DFT results

B$_2$AsN (Cm, monoclinic)
functional: r2SCAN meta-GGA
ΔH$_f$: -0.15 eV atom⁻¹

BiScLi$_2$S$_4$ (C2/m, monoclinic)
functional: DFT-LDA
remark: doubtful: it includes the strain energy of another functional's geometry
ΔH$_f$: -1.46 eV atom⁻¹

SnSiGe$_2$ (Pmn2$_1$, orthorhombic), neutral germanium on the silicon site, 32-atom supercell
functional: r2SCAN meta-GGA
avg. 1NN radial relaxation around the defect (+ outward, − inward): 0.044 Å
largest displacement of a host atom: 0.045 Å

Zn$_5$S$_3$Se$_2$(11$\bar{2}$0) slab (R3m, rhombohedral), slab thickness = 3.9 Å
functional: PET-MAD-S 1.6 (machine-learned potential)
γ$_{surf}$: 0.39 J m-2

SnGe$_3$SSe$_3$ (Pm, monoclinic)
functional: rSCAN
remark: doubtful: it includes the strain energy of another functional's geometry
ΔH$_f$: -0.26 eV atom⁻¹

Co, thin film exposing the (111) face, ≈10 Å thick, Co → Pd substitution at the outermost Co sites
functional: vdW-DF
total magnetic moment per atom: 1.08 μ_B/atom

orthorhombic perovskite ZrSrO$_3$(100) slab (Pnma, orthorhombic), slab thickness = 11.8 Å
functional: DFT (PBE)
electron affinity (EA): 2.14 eV

Ni$_3$Co$_3$Fe$_2$ (Pmmm, orthorhombic)
functional: r²SCAN+rVV10
remark: doubtful: it includes the strain energy of another functional's geometry
ΔH$_f$: -0.08 eV atom⁻¹

WSSe, neutral sulfur on the tungsten site in a sheet, 36-atom supercell
functional: HSE06@PBE
calculated widest DOS gap near the Fermi level E$_F$: 1.007 eV
calculated occupied-unoccupied gap: 0.543 eV
total spin magnetic moment of the cell: 2 Bohr magnetons
maximum local spin moment: 0.120 Bohr magnetons

Al$_2$GaSb$_3$ (P3m1, trigonal), neutral gallium on the aluminum site (site 2 of 2), 24-atom supercell
functional: HSE06@PBE
calculated widest DOS gap near the Fermi level E$_F$: 1.114 eV
calculated occupied-unoccupied gap: 1.114 eV

HfTi2N3 (C2/c)
functional: PET-OMat-S (machine-learned potential)
ΔH$_f$: -1.78 eV atom⁻¹

Fe5Ni2 (C2/m)
functional: EAM (force field)
lowest optical phonon frequency at Γ (imaginary shown as negative): 106.2 cm^-1

Ge$_5$Si (P3m1, trigonal), arsenic-for-silicon substitution (site 2 of 2), 1 in every 6 substituted
functional: r2SCAN meta-GGA
remark: doubtful
total spin magnetic moment of the cell: 0.375 Bohr magnetons
maximum local spin moment: 0.028 Bohr magnetons

Sn$_3$S$_4$Se$_2$ (C2/m, monoclinic), freestanding sheet, thickness 1 layer
functional: PBE0@PBE
calculated minimum direct band gap: 2.387 eV

Zn$_2$Cd$_4$S$_3$Se$_3$ (P3m1, trigonal), neutral interstitial selenium, 36-atom host supercell, chemical potentials taken from the elemental phases
functional: DFT (PBE)
E$_f$: 1.47 eV

Ni$_2$GeSi, thin film exposing the (100) face, ≈9 Å thick, Ge → Pt substitution at the outermost Ge sites
functional: DFT-LDA
vacuum work function: 5.30 eV

CrB-type NiZr(001) slab, slab thickness = 6.1 Å
functional: r2SCAN meta-GGA
vacuum work function: 3.85 eV

WCaBa$_2$O$_6$ (I4/m, tetragonal)
functional: MACE-MPA-0 (machine-learned potential)
volume per atom: 15.5 Å³/atom
experimental value: volume = 14.81 Å³/atom (diffraction)

phenacite-type Ge$_3$N$_4$(0001) slab, slab thickness = 6.2 Å
functional: HSE06 hybrid DFT
calculated VBM–CBM gap: 2.35 eV

ferroelectric NbLiO$_3$
functional: r2SCAN meta-GGA
volume per atom: 10.6 Å³/atom
experimental value: volume = 10.62 Å³/atom (300 K, diffraction)

Pt$_2$Si$_3$ (P6$_3$/mmc, hexagonal), iron-for-platinum substitution, 1 in every 12 substituted
functional: DFT (PBE)
substitutional energy: 0.32 eV

AlGaN$_2$(11$\bar{2}$0) slab (R3m, rhombohedral), slab thickness = 6.3 Å
functional: DFT (PBE)
calculated VBM–CBM gap: 2.08 eV

VS$_2$O$_8$ (R3, rhombohedral), neutral oxygen vacancy (site 3 of 8), 33-atom supercell
functional: DFT (PBE)
calculated widest DOS gap near the Fermi level E$_F$: 1.189 eV
calculated occupied-unoccupied gap: 0.203 eV

Cu$_2$NiPt (C2/m, monoclinic)
functional: PET-OMat-S (machine-learned potential)
volume per atom: 12.6 Å³/atom

Mg$_2$CaS$_3$O$_{12}$ (P6$_3$/m, hexagonal)
functional: r2SCAN meta-GGA
conduction-band effective mass: 0.68 m_e

GeSi$_9$ (Cm, monoclinic), neutral interstitial silicon, 30-atom supercell
functional: r2SCAN meta-GGA
calculated widest DOS gap near the Fermi level E$_F$: 0.249 eV
calculated occupied-unoccupied gap: 0.000 eV

TaNb$_2$TiSi$_4$ (Pmm2, orthorhombic), neutral titanium vacancy, 32-atom host supercell, chemical potentials taken from the elemental phases
functional: DFT (PBEsol)
E$_f$: 2.36 eV

GeSi$_2$C$_2$Sn (P3m1, trigonal)
functional: DFT (PBE)
average DOS within approximately ±0.4 eV of the Fermi level: 0.122 states/eV per atom

BAl$_2$InSb$_2$As$_2$ (Amm2, orthorhombic)
functional: r2SCAN meta-GGA
volume per atom: 24.7 Å³/atom

InGa3As2Sb2 (P3m1), (11-20) surface, 4.3 Å film
functional: r2SCAN meta-GGA
E$_{vac}$ − E$_{VBM}$: 5.48 eV

PdCo(11$\bar{2}$0) slab (R$\bar{3}$m, rhombohedral), slab thickness = 5.4 Å
functional: DFT-LDA
vacuum work function: 4.67 eV

β-brass (ZnCu) (Pm$\bar{3}$m, cubic), (110) face, slab thickness = 6.3 Å
functional: DFT-LDA
vacuum work function: 4.88 eV